At the r²SCAN level, LiCu3S2 (Pn-3m, no. 224) shows a calculated density of 5.13 g cm⁻³, a formation energy with respect to competing phases of 72 meV atom⁻¹ and a cohesive energy (E_coh) of 3.67 eV/atom.
According to a learned potential, harmonic, on a structure that the potential relaxed and DFT didn't, Hf3Pt3Sb4 (I-43d, no. 220) (element: Sb) has a minimum optical mode frequency at Γ from a machine-learning force field (MLFF, imaginary modes negative) of 72 cm^-1, a maximum phonon frequency at Γ from a machine-learned interatomic potential (no NAC) of 228 cm^-1, a minimum phonon frequency over cell-doubling q-points with a machine-learned interatomic potential (negative values denote imaginary frequencies) of 49 cm^-1, a MLIP minimum phonon frequency ω_min (negative if imaginary, otherwise 0) of 0 cm^-1, a MLIP maximum phonon frequency of 228 cm^-1 and an average phonon frequency from a machine-learning interatomic potential of 128 cm^-1.
At the r²SCAN, of the electrons alone, at long wavelengths level, PbBOF3 (P21, no. 4) shows a refractive index (RI) of 1.767 and a birefringence Δn of 0.029.
At the r²SCAN level, InZrS3Cl (P21/m, no. 11) shows a calculated density of 3.73 g cm⁻³, a formation energy with respect to competing phases of 45 meV atom⁻¹ and a cohesive energy (E_coh) of 4.43 eV/atom.
At the HSE level, HgI2 (I-42d, no. 122) shows a calculated Eg of 2.4 eV. In experiments on HgI2 (P42/nmc), the band gap is 2.13 eV (300 K).
At the HSE level, NaAlSiO4 (I-4, no. 82) shows a V/N of 13 Å3/atom. Experimentally, NaAlSiO4 (P32) has a volume of 13.44 Å³/atom (300 K, diffraction).
According to GGA-PBEsol, ThRu2Ge2 (I4/mmm, no. 139) has a resistivity of a square wire of width 8 nm at 300 K of 20.3 μΩ-cm.
According to GGA-PBEsol, Ra2AuTl (Pmma, no. 51) has a net spin moment of 0.0 Bohr magnetons per atom.
At the r²SCAN level, PbAu2(CN)4 (I4/mmm, no. 139) shows an optical dielectric constant of 5.44.
According to r²SCAN+rVV10, TaGe2 (Pnma, no. 62) (element: Ta) has a Vzz(Ta) of -13.13 10²¹ V/m², a tantalum quadrupole asymmetry parameter of 0.17, a CQ(¹⁸¹Ta) of 1006.13 MHz and a max. ν_NQR(¹⁸¹Ta) of 214.97 MHz.
According to DD-RSH-CAM with spin-orbit coupling, Rb2TlI3 (P-3m1, no. 164) has a calculated Eg of 4.9 eV.
According to r²SCAN, Zr5Pb3Te (P63/mcm, no. 193) has an electrical resistivity at 300 K of 64 μΩ-cm.